With optB86b-vdW, we obtain for hexagonal ThCo2H2 (P6/mmm) an electronic DOS in a window of about ±0.2 eV centered on the Fermi energy of 0.727 states/eV per atom. In the lab, unstrained NaI (Fm-3m) shows a volume of 33.90 Å³/atom (diffraction). Calculations on cubic NaI (Fm-3m) (+2.4% biaxial strain parallel to (110)) with PET-OMat-S (machine-learned potential) yield a V/N of 36.0 Å³/atom. With DFT (PBE), we obtain for rhombohedral CoNi3Si4 (R3) (-1% biaxial strain parallel to (0001)) an electronic DOS in a window of about ±0.2 eV centered on the Fermi energy of 0.297 states/eV per atom, a total energy per atom referenced to zero strain of 2.204 meV/atom and an average in-plane stress (tensile positive) of -3.214 GPa. With DFT (PBE), we obtain for cubic Cd3SnS4 (Pm-3m) (remark: doubtful: it includes the strain energy of another functional's geometry) a formation energy from the elements of -0.47 eV atom⁻¹. Calculations on InAs (-1% biaxial strain parallel to (001)) with DFT (PBE) yield a total energy per atom referenced to zero strain of 1.490 meV/atom and an average in-plane stress (tensile positive) of -0.711 GPa. With DFT (PBEsol), we obtain for cubic MnCr2O4 (F-43m) ((001) in-plane biaxial strain of +2%, no out-of-plane cell relaxation) a mean nearest-neighbor separation of 2.005 Å, a shortest bond length from O to its first coordination sphere of 1.997 Å and a maximum distance from O to its first-shell neighbors of 2.038 Å. With PBE+D3(BJ), we obtain for monoclinic ordered MoReS2.5Se1.5 (Pm) (-0.8% uniaxial strain parallel to [010]) a maximum distance from Mo to its first-shell neighbors of 2.580 Å and a mean strain normal to the load axis of 0.201 %. Calculations on monoclinic ScIn3Al2N6 (Cm) (sheared by +2.4% between the [100] and [010] axes) with PET-OMAD-S (machine-learned potential) yield a total energy per atom referenced to zero strain of 1.365 meV/atom and a shear component of the stress tensor of 1.357 GPa. Calculations on rhombohedral Na2AlBZrO6 (R3m) with MACE-MPA-0 (machine-learned potential) (remark: without LO-TO splitting) yield a top zone-centre optical mode of 1099 cm⁻¹. Calculations on WVS3Te (P3m1) (on the lattice of WMoS3Te) with r2SCAN+rVV10 yield an electronic DOS in a window of about ±0.2 eV centered on the Fermi energy of 0.265 states/eV per atom, an electron spin polarization in an energy window around EF of -61.49 % and a maximum local spin moment of 0.952 μ_B. With PET-MAD-S 1.6 (machine-learned potential), we obtain for orthorhombic SrSbBr (Fdd2) a formation energy from the elements of -1.11 eV atom⁻¹. In experiments on YTaO4 (M' monoclinic, P2/c), the formation enthalpy is -2067 kJ/mol (powder, 298 K, oxide melt solution calorimetry with literature oxide enthalpies). Calculations on YTaO4 (P-4m2) with RPBE yield a formation energy from the elements of -2.85 eV atom⁻¹.